DFT results

DFT (r2SCAN) predicts that Mg5ZnTi4V2N12 (C2/m, No. 12) has a net spin moment of 0.00 Bohr magnetons per atom.

r2SCAN+rVV10 gives potassium metaphosphate (Pbcm, No. 57) a G of 27.8 GPa and an elastic modulus (E) of 69.1 GPa.

hybrid DFT (HSE06) predicts that Ra2SiO4 (P-3m1, No. 164) has a computed electronic band gap of 4.76 eV.

DFT (r2SCAN) gives ScHf2N (P2/m, No. 10) a volume of 16.9 Å^3/atom.

DFT (r2SCAN) predicts that PaNiAg4 (Pmmn, No. 59) (remark: the magnetic order is undecided) has a maximum local magnetic moment of 0.31 Bohr magnetons, a volume magnetization μ_0M of 0.02 T, a Fermi-level spin polarization magnitude of 4 % and an energy change from FM to the most stable non-FM ordering of 0.0 meV per magnetic atom.

DFT (r2SCAN) predicts that FeCo3 (P4/mmm, No. 123) has an energy relative to the most stable decomposition products of 15 meV atom⁻¹ and a D(E_F) of 0.85 per eV per atom.

In the lab, CaCu2O3 (Pmmn) shows an ordered moment of 0.2 μB (for Cu). r2SCAN+U predicts that CaCu2O3 (Pmmn, No. 59) has a maximum local magnetic moment of 0.60 Bohr magnetons, a volume magnetization μ_0M of 0.00 T and an energy change from FM to the most stable non-FM ordering of -121 meV per magnetic atom.

r2SCAN+U predicts that Ca4V3O7 (R-3m, No. 166) has a spin-spiral energy gain over the lowest collinear state of 9.3 meV per magnetic atom, a modulation period of the spiral spin structure of 10 Å, a departure from collinearity between the closest mutually rotated neighbouring moments in the spiral of 61 degrees and a spin rotation per unit length along the spiral propagation direction of 367 ° per nm.

r2SCAN+rVV10 gives Cr3BS6 (R-3) a calculated density of 3.54 g cm⁻³ and a cohesive energy of 4.49 eV/atom.

r2SCAN+rVV10 gives NiZrSe5 (Pmn21) a calculated density of 6.02 g cm⁻³, an energy relative to the most stable decomposition products of 40 meV atom⁻¹, a cohesive energy of 4.30 eV/atom and a D(E_F) of 0.05 per eV per atom.

DFT (r2SCAN) gives SrW4Ge (Amm2, No. 38) a formation energy per atom of -0.17 eV/atom.

hybrid DFT (HSE06) gives Mg3IrO6 (Ia-3, No. 206) a volume of 10.6 Å^3/atom.

r2SCAN+rVV10 gives RhSbTeO6 (P21) a computed electronic band gap of 0.00 eV.

DFT (r2SCAN) gives Ba8MgCr2TiRu4O24 (P4/mmm, No. 123) a net spin moment of 0.15 Bohr magnetons per atom.

r2SCAN+rVV10 gives LiCrTaS3 (Cm) a calculated density of 5.91 g cm⁻³, an energy relative to the most stable decomposition products of 86 meV atom⁻¹, a cohesive energy of 5.02 eV/atom and a D(E_F) of 0.13 per eV per atom.

a study of an altermagnet's splitting in HSE06 (with r2SCAN+U's k-mesh correction) gives PbCuO2 (Imma) (remark: from a coarse k-mesh) an average altermagnetic splitting ⟨ΔE⟩ from HSE06 of 0.034 eV.